W$_3$RuC$_2$N$_2$ (space group P3m1) by GGA-PBEsol → cell volume per atom 10.2 Å3/atom
Ag8CuIn3 (space group P3m1) by r²SCAN → N(E) within ~0.4 eV of E$_F$ 0.286 states/eV per atom
InAgSe$_2$ (space group P4/mmm) by MS1 → N(E) within ~0.4 eV of E$_F$ 0.389 states/eV per atom
TiNi3 (space group Pmmn) by PET-OMat-S (machine-learned potential) → elastic-constant Debye temperature T$_D$ 447.5 K
Nb4Au (space group Fmmm) by r²SCAN → cell length a 3.441 Å, b lattice parameter 4.404 Å, c 23.44 Å, density ρ 10.63 g/cm^3, avg. NN distance r$_{NN}$ 2.794 Å
AgNi2VS4 (space group P-42m), -1% biaxial strain in the (001) plane by GGA-PBEsol (remark: doubtful: the average over energy may be far from the value at the Fermi level itself, and can even change the other way) → N(E) within ~0.2 eV of E$_F$ 0.813 states/eV per atom
Co$_4$Fe$_3$Si$_2$ (space group P-3m1) by GGA-PBEsol → formation enthalpy -0.36 eV per atom
γ-brass In$_4$Au$_9$ by BEEF-vdW → cell volume per atom 20.2 Å3/atom [experiment: volume 18.34 Å³/atom (diffraction)]
ordered BaNa$_2$SnSe$_{0.5}$S$_{2.5}$Te (space group Cm) by r²SCAN → theoretical minimum vertical band gap 2.298 eV
beta-CuCNS (space group P6$_3$mc) by DD-r²SCANH → theoretical E$_g$ 4.11 eV [experiment: band gap 3.6 eV]
C$_6$Br$_6$ (space group P2$_1$/c) by r²SCAN+D4 → cell volume per atom 22.0 Å3/atom
SnFeMn (space group Pnma) by HSE → net spin moment 2.14 μB per atom
Bi (space group Pnma), at 4 GPa by r²SCAN (remark: doubtful) → N(E) within ~0.2 eV of E$_F$ 0.359 states/eV per atom
OsFe$_2$B$_3$ (space group R32) by PET-OMat-S (machine-learned potential) (remark: without LO-TO splitting) → highest-frequency Γ mode without LO–TO splitting 667 cm^-1
Ga$_5$Mn$_2$Sc (space group I4/mmm), no spin by GGA-PBEsol → cell length a 3.911 Å, c 15.13 Å, density ρ 7.226 g/cm^3, avg. NN distance r$_{NN}$ 2.548 Å
Au$_2$CaGeS$_2$Se$_2$ (space group C2), +2.4% biaxial strain in the (100) plane, other dimensions held by r²SCAN+D3(BJ) → theoretical minimum vertical band gap 1.484 eV
LaFePdSb2 (space group P4/nmm) by r²SCAN → cell volume per atom 21.2 Å3/atom
W$_2$TaZrC$_4$ (space group C2/m), at 3 GPa by r²SCAN → cell volume per atom 11.1 Å3/atom
Ga$_5$Fe$_2$Ba (space group Immm) by SevenNet-l3i5 (machine-learned potential) (remark: doubtful: it relaxed to a cell whose proportions differ from the given one's by over 8%) → formation enthalpy -0.26 eV per atom
HgCu$_2$SiSeTe$_3$ (space group Cm) by HSE → theoretical E$_g$ 0.72 eV
Sn$_2$PbMgSe$_4$ (space group P2/m) by HSE → cell volume per atom 26.3 Å3/atom
TiBaSe$_3$ (space group P4mm) by AM05 → cell volume per atom 25.7 Å3/atom
Sn$_2$CrHf$_6$ (space group P-62m), +2.4% biaxial strain in the (10-10) plane by r²SCAN → N(E) within ~0.2 eV of E$_F$ 0.733 states/eV per atom, strain energy per atom 5.722 meV per atom, mean in-plane normal stress in the tension-positive convention 2.937 GPa
Sc3Ni (space group Cmcm) by BLYP (remark: doubtful: it includes the strain energy of another functional's geometry) → formation enthalpy -0.32 eV per atom
ordered W$_{1.5}$Mo$_{0.5}$CuCo$_5$ (space group P4/mmm) by PET-OMat-S (machine-learned potential) → G$_H$ 114.5 GPa, Young's modulus (Voigt–Reuss–Hill average) 295.8 GPa, C$_{11}$ 424.0 GPa, C$_{12}$ 84.77 GPa, C$_{13}$ 195.6 GPa, C$_{33}$ 334.3 GPa
ordered Ta$_{0.5}$Nb$_{0.5}$As (space group Imm2) by PET-OMat-S (machine-learned potential) → lowest zone-center optical phonon frequency (negative if imaginary) 130.9 cm^-1
AlIrTaLi (space group F-43m) by MS2 → cell volume per atom 14.3 Å3/atom
AgCu$_7$ (space group Fm-3m), on the lattice of Pd7Ag by LDA → bulk modulus K 48 GPa
Cs3TaSe4 (space group I-42m) by GGA-PBEsol → conduction-band effective mass 0.87 m_0
AlAg (space group Cmmm) by LDA → theoretical E$_g$ 0.00 eV
Fe$_2$NiSe$_4$ (space group C2/m), -2.25% biaxial strain in the (001) plane by LDA+SOC → net spin moment 0.46 μB per atom
Al$_4$CuNi (space group P3m1) by optB88-vdW → N(E) within ~0.2 eV of E$_F$ 0.345 states/eV per atom